DFT results

## Y5SnTe4 (I4/m), (110) surface
r2SCAN meta-GGA results
E_vac − EF: 2.76 eV

## SrInBi (Pnma)
r2SCAN+rVV10 results
charge-current spin polarization Pj (majority spin positive): 0.00 %
√⟨v_F²⟩: 3.65 10⁵ m/s
ωp,min over all directions: 1.09 eV
resistivity scaling figure of merit ρ0 × λ: 103.9 10⁻¹⁶ Ω m²
minimum ρλ over the transport axes: 72.2 10⁻¹⁶ Ω m²
resistivity times electron mean free path along the axis where the product is largest: 161.5 10⁻¹⁶ Ω m²

## AgSr (#63)
revTPSS results
magnetic moment: 0.00 μ_B/atom

## chromium uranate (CrUO4) (#60)
r2SCAN+U results
atomic volume: 12.2 A^3/atom
experiment: volume 12.09 Å³/atom (diffraction)

## GaSc2C MAX phase
r2SCAN meta-GGA results
charge-current spin polarization Pj (majority spin positive): 0.00 %
ωp,min over all directions: 0.67 eV
largest principal plasma frequency: 4.49 eV
resistivity scaling figure of merit ρ0 × λ: 21.7 10⁻¹⁶ Ω m²
minimum ρλ over the transport axes: 15.0 10⁻¹⁶ Ω m²
resistivity times electron mean free path along the axis where the product is largest: 181.0 10⁻¹⁶ Ω m²

## olivine-type beryllium aluminate
r2SCANh results
magnetic moment: 0.00 μ_B/atom

## monoclinic wolframite-type copper tungstate (#13)
r2SCAN+U results
K0: 151 GPa
experiment: CuWO4 (P-1): bulk modulus 139 GPa

## CsMnC3N3 (#225)
r2SCAN meta-GGA results
calculated density: 3.48 g/cm^3
formation energy ΔEcp relative to the most competing phases: 95 meV per atom
crystal binding energy relative to isolated atoms: 5.38 eV atom⁻¹
electronic density of states at the Fermi level N(EF): 0.20 per eV per atom

## Nb2TiZnO8 (#15)
r2SCAN+rVV10 results
atomic volume: 10.9 A^3/atom

## silver(III) oxide (Ag2O3) (#43)
r2SCANh results
calculated band gap: 1.54 eV

## Sr3GeO (Pnma)
r2SCAN meta-GGA results
K0: 49 GPa

## La5RhIn2 (Pbam)
r2SCAN+rVV10 results
formation energy: -0.57 eV atom⁻¹

## SnNi2Y2(011) surface (#71), spin-paired calculation
DFT (PBEsol) results
surface energy per unit area: 1.43 J m-2

## Li2O (Pnma)
a fit to the RPA's screening (on r2SCAN's bands) results
range-separation parameter: 1.38 Å⁻¹

## manganese(III) arsenate (MnAsO4) (#14)
r2SCAN meta-GGA results
K0: 74 GPa

## RbSb (#19)
r2SCAN meta-GGA results
magnetic moment: 0.00 μ_B/atom

## Ru2ThP2 (#62)
AMSET (on r2SCAN's bands) results
photodiode electron mobility μn: 23.4 cm²/Vs
hole mobility in the photodiode: 81.2 cm²/Vs

## PdK2O2 (#71)
PBEsol, with HSE06's band energies results
remark: not converged
best-axis electron mobility from a full-matrix-element calculation: 3 cm²/Vs

## Ca6OS5 (#12)
HSE06 hybrid DFT results
formation energy: -2.35 eV atom⁻¹

## nickel germanate (Ni2GeO4) (#227), temperature: 600
Boltzmann equation in r2SCAN+U results
average frequency-normalised phonon broadening at 600 K from r2SCAN+U Boltzmann transport calculations: 2.20 %

## Nd4Cu2O7 (C2/m), (201) surface
r2SCAN+U+rVV10 results
surface energy per unit area: 1.14 J m-2

## FeSiB(130) surface (#63)
r2SCAN meta-GGA results
surface energy per unit area: 0.78 J m-2

## Rh2MgSc3 (#123)
r2SCAN meta-GGA results
magnetic moment: 0.00 μ_B/atom

## Fe5Mn5Si6 (#38)
r2SCAN meta-GGA results
formation energy: -0.34 eV atom⁻¹